Simulation summary

Formula & Symmetry & Case & Theory & Remark & Static relative permittivity & lab value \\
\hline
ScBN2 & R3m & - & GGA-PBE & - & 36 & - \\
normal spinel SnMg2O4 & - & - & r2SCAN meta-GGA & - & 9 & SnMg2O4 (alloy, Fd-3m): static permittivity = 7.6 (microwave cavity) \\
TiMg2GeO6 & R3 & - & GGA-PBEsol & - & 15 & - \\
CdBaPF & P4/nmm & biaxial ε∥ = +4.5%, (001) plane & DFT-LDA & doubtful & 21 & - \\
t-HfO2 & - & - & DFT-LDA & - & 41 & HfO2 (phase not stated): static permittivity = 25 (298 K) \\
InAlP2 & P-4m2 & +1% biaxial strain in the (001) plane, other dimensions held & GGA-PBE & - & 12 & - \\
rocksalt NaBr & Fm-3m & - & PBE+D3(BJ) & - & 6 & static permittivity = 6.27 (298 K) \\
ZrO2 & Pca2_1 & uniaxial [001] strain of -1.6% & GGA-PBE & - & 28 & unstrained ZrO2 (phase not stated): static permittivity = 25 (approximate value) \\
Mg2ZnO3 & P-3m1 & -2.4% uniaxial strain along [0001] & RPBE+D4 & - & 14 & - \\
KI & Pm-3m & +2.4% biaxial strain in the (110) plane, other dimensions held & GGA-PBEsol & - & 11 & unstrained KI (cubic, Fm-3m): static permittivity = 5.1 \\
ZrLi2TeO6 & R3 & biaxial ε∥ = -1.6%, (0001) plane & GGA-PBE & - & 21 & - \\
SrCaTi2O6 & I-42m & -3.6% biaxial strain in the (001) plane, other dimensions held & GGA-PBEsol & - & 96 & unstrained Sr0.5Ca0.5TiO3 (alloy): static permittivity = 236 (ceramic, at 1.2 GHz) \\
TiSnS4 & I-4 & -3% uniaxial strain along [001] & DFT-LDA & doubtful & 13 & - \\
CsNaF2 & R-3m & - & PBE+D3(BJ) & - & 9 & - \\
WS2 & P6_3/mmc & biaxial ε∥ = +1%, (0001) plane & PBE+D3(BJ) & - & 12 & - \\
delafossite CuScO2 & R-3m & shear strain of +2.25% between the [11-20] and [1-100] directions & r2SCAN+D3(BJ) & - & 12 & - \\
antifluorite Rb2S & - & P = 2 GPa & PBE+D3(BJ) & - & 5 & - \\
PtNa2H6 & Fm-3m & - & GGA-PBEsol & - & 7 & - \\
rhombohedral TiBaO3 & - & - & GGA-PBEsol & - & 49 & static permittivity = 500 (trigonal perovskite, 173 to 203 K, approximate, below 100 MHz) \\
LuF3 & P-3m1 & +4.5% shear strain between [1-100] and [11-20] & GGA-PBEsol & - & 11 & unstrained LuF3 (Pnma): static permittivity = 16.11 (along c, 295 K, polarized infrared reflectance) \\
Al3ScO6 & P-3m1 & biaxial ε∥ = -3%, (0001) plane & GGA-PBEsol & - & 15 & - \\
MoWS4 & P-6m2 & biaxial ε∥ = -1%, (0001) plane & PBE+D3(BJ) & - & 12 & - \\
4H-ZnS & P63mc & +3% shear strain between [11-20] and [1-100] & GGA-PBEsol & - & 9 & unstrained ZnS (F-43m): static permittivity = 8.9 (300 K, oscillator fit to infrared reflectivity) \\
Sb2S3 & Pnma & - & PBE+D3(BJ) & doubtful & 74 & static permittivity = 15 (stibnite, in the basal plane, 298 K, at 1 kHz) \\
cubic perovskite ZrBaO3 & - & biaxial ε∥ = +1.5%, (001) plane & GGA-PBE & - & 127 & unstrained ZrBaO3 (cubic perovskite, Pm-3m): static permittivity = 40 (ceramic, 10 K, dielectric spectroscopy) \\
rocksalt CsCl & - & biaxial ε∥ = -1%, (001) plane & GGA-PBEsol & - & 6 & unstrained CsCl (Pm-3m): static permittivity = 7.2 (infrared reflectivity oscillator fit) \\
Ba2HfZrO6 & P4/mmm & at 4.5 GPa & GGA-PBEsol & - & 47 & - \\
cubic BN & - & biaxial ε∥ = -1%, (001) plane & PBE+D4 & - & 7 & unstrained BN (zincblende, F-43m): static permittivity = 7.1 \\
ScInN2 & P3m1 & P = 6 GPa & GGA-PBE & - & 13 & - \\
Cs2O6IBr & Cm & - & GGA-PBEsol & - & 7 & - \\
rutile MgF2 & - & biaxial ε∥ = -0.8%, (001) plane & GGA-PBE & - & 5 & unstrained MgF2 (P42/mnm): static permittivity = 5.5 \\
Bi2O2BrI & P4mm & - & PBE+D3(BJ) & - & 42 & - \\